First-principles data

## GeSi3 (space group C2/m), at 4 GPa
GW (G0W0@PBE) results
computed band gap: 0.93 eV

## Ga4TeSeS2 (space group P3m1, No. 156)
PBE+D3(BJ) results
volume: 24.3 Å³ per atom

## yttrium gallium oxide YGaO3 (space group R32, No. 155), R32 ordered phase, 71% dissimilar pairs
PBE0 results
computed band gap: 5.68 eV

## manganese zinc telluride MnZnTe2 (space group P-4m2, No. 115), biaxial ε∥ = +1.5%, (001) plane
MACE-MPA-0 (machine-learned potential) results
energy relative to the unstrained cell: 1.934 meV/atom
mean in-plane stress, positive in tension: 0.652 GPa

## CdGe2I6 (space group P-3m1, No. 164), biaxial ε∥ = +3%, (0001) plane
PBE0@PBE results
computed smallest direct gap: 3.356 eV

## ordered Ta0.5Nb0.5N (space group P-6m2, No. 187)
GGA-PBEsol results
elastic Debye temperature: 648.5 K

## HS (space group F-43m)
rev-vdW-DF2 results
density of states within about 0.2 eV of the Fermi level: 0.521 states/eV per atom
mean Fermi velocity: 6.481 10⁵ m/s
energy relative to the P41212 structure: 851.0 meV/atom

## chromium titanium nitride CrTiN2 (space group P6_3/mmc, No. 194)
MACE-MPA-0 (machine-learned potential) results
volume: 9.1 Å³ per atom

## scandium niobium oxide ScNbO4 (space group P-4m2, No. 115), pressure: 12 GPa
GGA-PBEsol results
computed smallest direct gap: 2.265 eV
lab value: ScNbO4 (P2/c): optical gap 4.8 eV (from a fit with excitons, not a Tauc plot, at room temperature, by diffuse reflectance, on a powder)

## rhombohedral KNbO3
GGA-PBE results
static permittivity: 27.5
lab value: KNbO3 (Amm2): static permittivity 700 (293 K, approximate value)

## FePt3 intermetallic (space group P4/mmm, No. 123), biaxial ε∥ = +1.5%, (001) plane
CHGNet 0.3.0 (machine-learned potential) results
energy relative to the unstrained cell: 2.515 meV/atom
mean in-plane stress, positive in tension: 1.683 GPa

## HfZr2CN2 (space group P-3m1)
GGA-PBEsol results
energy of formation: -1.67 eV per atom

## RuAl intermetallic (space group Pm-3m, No. 221), at the lattice parameters of NiAl
DFT-LDA results
Poisson's ratio (Hill average): 0.304
longitudinal speed of sound in a polycrystal: 8.179 km/s
transverse speed of sound in a polycrystal: 4.341 km/s
elastic Debye temperature: 641.5 K
lab value: unstrained RuAl (Pm-3m): Poisson's ratio 0.28 (polycrystal, experimental column of Table 8)

## Cu3PS4 (space group Pc, No. 7)
rSCAN results
remark: doubtful: it includes the strain energy of another functional's geometry
energy relative to the Pmn21 order: 148.1 meV/atom

## SrV2P4O14 (space group P-1, No. 2), uniaxial strain ε = +1.5% along [010]
GGA-PBEsol results
volume: 12.2 Å³ per atom

## RuNiCu3 intermetallic (space group I4mm, No. 107), biaxial ε∥ = -2.4%, (110) plane
r²SCAN results
lattice constant a: 2.535 Å
lattice constant c: 18.01 Å
density: 10.07 g/cm³
mean distance to the nearest neighbour: 2.456 Å
shortest distance from Ni to its first shell of neighbours: 2.415 Å
longest distance from Ni to its first shell of neighbours: 2.535 Å